DFT results

At the DFT-LDA level, the (010) surface of La2YIn3Te6 (C2/m) (6.7 Å film) shows an electron affinity (EA) of 3.8 eV.

According to HSE06 hybrid DFT, MgTaNi2 (P4/mmm, no. 123) has a calculated VBM–CBM gap of 0.0 eV.

At the DFT (PBEsol) level, Pb substituting for Ge in GeSe2 (I-42d) (1 in 10) shows a substitution energy of 0.8 eV.

In experiments on ZrO2 (P21/c), the band gap is 5.3 eV. According to DFT-LDA, monoclinic zirconia has a calculated maximum gap around the Fermi energy of 3.462 eV and a calculated energy separation between the highest filled and lowest empty states of 3.462 eV.